First-principles data

Compound & Space group & System & Theory & Remark & Work function Φ [eV] & expt. \\
\hline
Y4RuPt3 & P4/mmm, tetragonal & (110) face, 4.8 Å film & DFT-PBEsol & - & 3.01 & - \\
Fe5Al4Si & P4/mmm & (110) surface, 8.0 Å film & vdW-DF2 & - & 4.86 & - \\
Mg2Ir2Al & Immm, orthorhombic & (100) face, 7.8 Å film & DFT-PBEsol & - & 4.36 & - \\
Y2NiZn & - & (110)-oriented film, about 10 Å thick, with Lu for the outermost Y & BEEF-vdW & - & 3.55 & - \\
LaY5As6 & C2/m, monoclinic & (010) face, 6.2 Å film & r2SCAN+SOC & - & 3.84 & - \\
YRu4P2 & P4_2/mnm, tetragonal & (001) face, 5.6 Å film & r2SCAN-L & - & 4.28 & - \\
V4Mo5 & I4/mmm, tetragonal & (100) face, 9.1 Å film & DFT-PBEsol & - & 3.92 & - \\
SrCu3Si2 & P6_3/mmc, hexagonal & (10-10) face, 3.5 Å film & vdW-DF-cx & doubtful & 3.29 & - \\
CuGaGe & F-43m, cubic & (110) face, 10.2 Å film & DFT-r2SCAN & - & 4.60 & - \\
CaNiGa2 & Cmcm, orthorhombic & (001) face, 6.9 Å film & DFT-HSE06 & - & 3.88 & - \\
Co2Ni3Cu & P-3m1, trigonal & (0001) face, 18.2 Å film & SOGGA & - & 4.96 & - \\
Ba4MgIn & P4/mmm & (110) surface, 9.0 Å film & r2SCAN+SOC & - & 2.56 & - \\
Mg4Y3Cu2 & - & (001)-oriented film, about 8 Å thick (on the ordered crystal's own axes) & DFT-r2SCAN & - & 3.23 & - \\
Pd2NiAu3Sn6 & C2/m, monoclinic & (110) face, 8.1 Å film & DFT-r2SCAN & - & 4.46 & - \\
SrCo2Ga2 & I4/mmm, tetragonal & (100) face, 8.3 Å film & DFT-r2SCAN & - & 3.66 & - \\
HfZr2TiN2 & Amm2 & (010) surface, 11.4 Å film & DFT-PBEsol & - & 3.37 & - \\
BaLa2Co & R-3m, rhombohedral & (11-20) face, 6.0 Å film & DFT-PBEsol & - & 2.47 & - \\
wurtzite manganese telluride & - & (11-20) face, 6.6 Å film & DFT-PBEsol & not the ground state & 4.66 & MnTe (P63mc): work function 4.2 eV (film, UPS) \\
TaMoN2 & P-3m1, trigonal & (11-20) face, 8.6 Å film & mBEEF & - & 3.64 & - \\
Ba5Ca & P-62m, hexagonal & (10-10) face, 19.1 Å film & DFT-r2SCAN & doubtful: the cells may differ in a second way, such as a distortion that only some of them made, so their differences needn't come from the stated change & 2.29 & - \\
SrRh2As2 & I4/mmm & (101) surface, 19.1 Å film & r2SCAN+SOC & - & 4.29 & - \\
Ru3Co2Ni2 & Cm & (010) surface, 6.4 Å film & DFT-HSE06 & doubtful: the run may have ended in a false, metastable or unconverged electronic or spin state & 4.21 & - \\
Mg2Sc2Zr & - & (001)-oriented film, about 11 Å thick (on the ordered crystal's own axes), with Li for the outermost Mg & DFT-HSE06 & - & 2.82 & - \\
Ca3Y & P4/nmm & (100) surface, 9.4 Å film & DFT-r2SCAN & - & 2.79 & - \\